* ordered Sn₀.₅Si₀.₅O₂ in Cmmm, No. 65, +1% biaxial strain in the (010) plane: DFT-r2SCAN average volume per atom 10 Å³/atom
* ZnAl3 in P-6m2: SCAN average DOS within approximately ±0.2 eV of the Fermi level 0.395 states/eV per atom, mean Fermi speed 10.90 10⁵ m/s
* TiP-type ZrAs, started as P63/mmc: DFT-PBEsol heat of formation -1.2 eV atom⁻¹
* ZrTi₂O₆ in Cm, No. 8, at 10 GPa: r²SCAN+D3(BJ) static relative permittivity 30
* ordered Mg₀.₂₅Cd₀.₅Zn₀.₂₅Se in P4̄2m, No. 111: DFT-r2SCAN conduction-band effective mass 0.14 m_e
* NiPt₂Rh in P4/mmm, No. 123: DFT-HSE06 average volume per atom 14 Å³/atom
* HfVN2 in I41/amd: r²SCAN+rVV10 (remark: not the ground state) average DOS within approximately ±0.2 eV of the Fermi level 0.626 states/eV per atom, spin polarization P close to the Fermi level 69.94 %, largest local spin magnetic moment μ_spin 1.830 Bohr magnetons
* RhPt2Sn in P4/mmm, +2.4% uniaxial strain along [110]: DFT-HSE06 average DOS within approximately ±0.2 eV of the Fermi level 0.492 states/eV per atom, mean Fermi speed 3.476 10⁵ m/s, strain energy per atom 6.467 meV atom⁻¹, uniaxial stress (+ tensile, − compressive) 5.362 GPa
* Sc₂O₂Se in P3̄m1, No. 164: AM05 theoretical minimum direct band gap 2.056 eV
* Ba2ZrPbO6 in Fm-3m: DFT (LDA) incompressibility 155 GPa
* CsIrTe₂ in P3̄m1, No. 164: DFT-HSE06 (remark: without LO-TO splitting) highest Γ-point phonon frequency 184 1/cm
* ordered In₀.₂₅Al₀.₇₅As₀.₅Sb₀.₅ in R3m, No. 160, +3% biaxial strain in the (0001) plane: DFT-HSE06 (remark: without LO-TO splitting) highest Γ-point phonon frequency 359 1/cm
* ordered Cs₀.₇₅Rb₁.₂₅Se in Pm, No. 6, on the lattice of Cs3Rb5Te4: DFT-HSE06 wavenumber of the lowest-lying optical phonon at the Brillouin zone centre (negative if imaginary) 16.53 1/cm
* AgSnSb in F4̄3m, No. 216: optB88-vdW theoretical electronic band gap 0.0 eV
* ordered In₀.₂₅Ga₀.₇₅P₀.₂₅As₀.₇₅ in Amm2, No. 38: sX-LDA theoretical minimum direct band gap 0.549 eV
* TaTiSi in I4/mmm: MS0 theoretical electronic band gap 0.0 eV
* Cd₅ZnSe₃STe₂ in Cm, No. 8: Stillinger-Weber (force field) incompressibility 54 GPa
* SrGa₄O₇ in C2/c, No. 15, +1.5% uniaxial strain along [010]: DFT-PBEsol average volume per atom 14 Å³/atom [experiment: unstrained SrGa4O7 (C2/c): volume = 14.11 Å³/atom (diffraction)]
* Heusler ScNi₂In: TM average volume per atom 15 Å³/atom
* AuAlS₂ in P2/c, No. 13, +1.5% uniaxial strain along [001]: DD-PBE0 theoretical electronic band gap 1.4 eV
* ordered Mg₀.₅Zn₀.₅S₀.₇₅Te₀.₂₅ in Amm2, No. 38, -3.6% uniaxial strain along [010]: DFT-r2SCAN maximum distance from Zn to its first-shell neighbors 2.568 Å, avg. transverse strain ε_T 1.101 %
* scheelite-type BaMoO₄ in I4₁/a, No. 88, +1.5% biaxial strain in the (001) plane: vdW-DF3-opt1 theoretical minimum direct band gap 3.977 eV [experiment: unstrained BaMoO4 (scheelite, I41/a): optical gap = 4.47 eV (powder, ball-milled 30 min at 850 rpm, crystallite size 27 nm, UV-Vis absorption)]
* ordered K₀.₅Rb₀.₅AlSe₂ in Pm, No. 6: DFT-r2SCAN conduction-band effective mass 0.31 m_e
* ordered Mg₀.₂Zn₀.₈Se₀.₄S₀.₂Te₀.₄ in Cm, No. 8: HISS+SOC conduction-band effective mass 0.17 m_e
* TaHfSi₂P₂ in P4mm, No. 99, on the lattice of TaNbSi2P2: LDA (VWN) average DOS within approximately ±0.2 eV of the Fermi level 0.202 states/eV per atom
* ordered Sn₀.₃₇₅Ge₀.₆₂₅ in P4̄m2, No. 115, -0.75% biaxial strain in the (110) plane: DFT-HSE06 average volume per atom 27 Å³/atom
* Zr₃ON in R32, No. 155: SevenNet-0 (machine-learned potential) elastic constant C44 52.75 GPa, Poisson's ratio (Voigt–Reuss–Hill average) 0.341, isotropic aggregate V_P 5.643 km/s, shear sound speed (polycrystalline) 2.771 km/s, Θ_D (elastic) 381.1 K
* ordered BaSe₀.₂S₀.₆Te₀.₂ in Cm, No. 8: DFT-r2SCAN (remark: doubtful) conduction-band effective mass 0.43 m_e
* CdSnGeO₄ in Pmc2₁, No. 26: DFT-r2SCAN wavenumber of the lowest-lying optical phonon at the Brillouin zone centre (negative if imaginary) 66.10 1/cm
* TiNiB₄ in Cmmm, No. 65: WC (remark: doubtful: it includes the strain energy of another functional's geometry) heat of formation -0.5 eV atom⁻¹
* MoP in Fm3̄m, No. 225: MS1 heat of formation 0.2 eV atom⁻¹
* MnNi₅ in P6̄m2, No. 187: DFT-HSE06 heat of formation 0.0 eV atom⁻¹